DFT results

Cs3CoCl5 (I4/mcm) was studied in BEEF-vdW, where its theoretical largest eigenvalue gap in the neighborhood of the Fermi level equals 1.302 eV and its theoretical E_LUMO − E_HOMO equals 1.302 eV.
Ni2Mo3O8 (#186) was studied in HISS (remark: doubtful), where its theoretical largest eigenvalue gap in the neighborhood of the Fermi level equals 3.350 eV. When it is measured, the band gap is 1.7 eV (polar hexagonal A2Mo3O8 (kamiokite type), single crystal, optical transmittance).
Within HSE06, InGa6AlP8 (P1) is found to have a theoretical largest eigenvalue gap in the neighborhood of the Fermi level of 1.287 eV and a theoretical E_LUMO − E_HOMO of 1.287 eV.
A neutral vacant Sc site in thortveitite-type scandium pyrosilicate (supercell size: 33 atoms) was studied in LDA, where its theoretical largest eigenvalue gap in the neighborhood of the Fermi level equals 4.196 eV and its theoretical E_LUMO − E_HOMO equals 0.074 eV.
Within HSE06, chromium oxytrifluoride (#76) is found to have a theoretical largest eigenvalue gap in the neighborhood of the Fermi level of 4.100 eV, a theoretical E_LUMO − E_HOMO of 4.100 eV and a maximum spin magnetic moment on a single atom of 0.939 μ_B.
Within HSE06, substitutional P on the Sb site (site 2 of 2) in hexagonal GST147 (#164) (1 of 12 replaced) is found to have a theoretical largest eigenvalue gap in the neighborhood of the Fermi level of 0.478 eV and a theoretical E_LUMO − E_HOMO of 0.478 eV. Experiment gives GeSb4Te7 (amorphous) an optical gap of 0.5 eV (film, optical transmission).
Substitutional Nb on the U site in high-pressure uranic oxide (1 of 8 replaced) was studied in PBEsol, where its theoretical largest eigenvalue gap in the neighborhood of the Fermi level equals 1.436 eV and its theoretical E_LUMO − E_HOMO equals 0.320 eV. In the lab, undoped UO3 (Pm-3m) shows a band gap of 2.17 eV (experimental value quoted from Idriss).
Within LDA, a neutral interstitial Li atom in CsRbPdS2 (#44) (supercell size: 35 atoms) is found to have a theoretical largest eigenvalue gap in the neighborhood of the Fermi level of 0.932 eV and a theoretical E_LUMO − E_HOMO of 0.000 eV.
Substitutional Sb on the Ge site in ordered Ge0.125Si0.875 (#12) (1 of 6 replaced) was studied in LDA (remark: doubtful: the cells may differ in a second way, such as a distortion that only some of them made, so their differences needn't come from the stated change), where its theoretical largest eigenvalue gap in the neighborhood of the Fermi level equals 0.338 eV.
Zn6S3Se2Te (#156) was studied in r2SCAN+D3(BJ), where its theoretical largest eigenvalue gap in the neighborhood of the Fermi level equals 0.796 eV and its theoretical E_LUMO − E_HOMO equals 0.796 eV.
Within LDA, ordered Mg0.25Hg0.5Zn0.25S (#156) is found to have a theoretical largest eigenvalue gap in the neighborhood of the Fermi level of 0.233 eV and a theoretical E_LUMO − E_HOMO of 0.233 eV.
Within sX-LDA, ordered Sn0.5Ge0.5Te (#6) is found to have a theoretical largest eigenvalue gap in the neighborhood of the Fermi level of 0.285 eV and a theoretical E_LUMO − E_HOMO of 0.285 eV.
Within TASK, substitutional Ga on the Si site (site 3 of 4) in silicon(IV) oxide (#14) (1 of 16 replaced) is found to have a theoretical largest eigenvalue gap in the neighborhood of the Fermi level of 7.889 eV and a theoretical E_LUMO − E_HOMO of 0.234 eV. Experiment gives undoped SiO2 (amorphous, fused silica) a band gap of 8.9 eV.
Substitutional vanadium on the Zn site in rock-salt zinc monoxide (doped with 3.7% vanadium) was studied in r2SCANh (remark: doubtful: the run may have ended in a false, metastable or unconverged electronic or spin state), where its theoretical largest eigenvalue gap in the neighborhood of the Fermi level equals 2.208 eV and its theoretical E_LUMO − E_HOMO equals 0.000 eV. When undoped ZnO (P63mc) is measured, the band gap is 3.25 eV.
Within RS-DDH, Rb3SbF6 (#146) is found to have a theoretical largest eigenvalue gap in the neighborhood of the Fermi level of 7.909 eV and a theoretical E_LUMO − E_HOMO of 7.909 eV.
Within HSE06, substitutional S on the O site (site 2 of 3) in CsLi2H3O3 (#11) (1 of 12 replaced) (remark: doubtful: the cell isn't fully relaxed) is found to have a theoretical largest eigenvalue gap in the neighborhood of the Fermi level of 4.178 eV and a theoretical E_LUMO − E_HOMO of 4.178 eV.
Within HSE06, wurtzite indium mononitride (#186) is found to have a theoretical largest eigenvalue gap in the neighborhood of the Fermi level of 0.701 eV and a theoretical E_LUMO − E_HOMO of 0.701 eV. Experimentally, it has a band gap of 0.69 eV (wurtzite, 298 K).
Within HSE06, a neutral vacant O site (site 2 of 4) in BaLaNiBiO6 (#8) (supercell size: 30 atoms) is found to have a theoretical largest eigenvalue gap in the neighborhood of the Fermi level of 0.916 eV and a theoretical E_LUMO − E_HOMO of 0.916 eV.
ordered Sc2Cd0.5Zn0.5O4 (#216) was studied in N12-SX, where its theoretical largest eigenvalue gap in the neighborhood of the Fermi level equals 4.843 eV and its theoretical E_LUMO − E_HOMO equals 4.843 eV.
Substitutional Sn on the In site (site 1 of 4) in ordered InSe0.75S0.25 (#160) (1 of 16 replaced) was studied in r2SCAN+rVV10 (remark: doubtful: the moment doesn't fit the electron count, so bands are partly filled on this k-mesh), where its theoretical largest eigenvalue gap in the neighborhood of the Fermi level equals 0.461 eV and its theoretical E_LUMO − E_HOMO equals 0.000 eV.
Within PBEsol, YAgS2 (C2/m) is found to have a theoretical largest eigenvalue gap in the neighborhood of the Fermi level of 1.952 eV and a theoretical E_LUMO − E_HOMO of 1.952 eV.
Within HSE06, MnBi2S4 (I41/amd) is found to have a theoretical largest eigenvalue gap in the neighborhood of the Fermi level of 2.312 eV, a theoretical E_LUMO − E_HOMO of 2.312 eV and a maximum spin magnetic moment on a single atom of 4.504 μ_B.
Within evGW0@r2SCAN, a neutral P antisite on the Sb site (site 1 of 2) in ordered In0.6Ga0.4P0.4Sb0.6 (#5) (supercell size: 30 atoms) is found to have a theoretical largest eigenvalue gap in the neighborhood of the Fermi level of 0.632 eV and a theoretical E_LUMO − E_HOMO of 0.632 eV.
ordered Si0.5Ge0.4Sn0.1 (#8) was studied in GW (G0W0 from r2SCAN), where its theoretical largest eigenvalue gap in the neighborhood of the Fermi level equals 0.732 eV and its theoretical E_LUMO − E_HOMO equals 0.732 eV.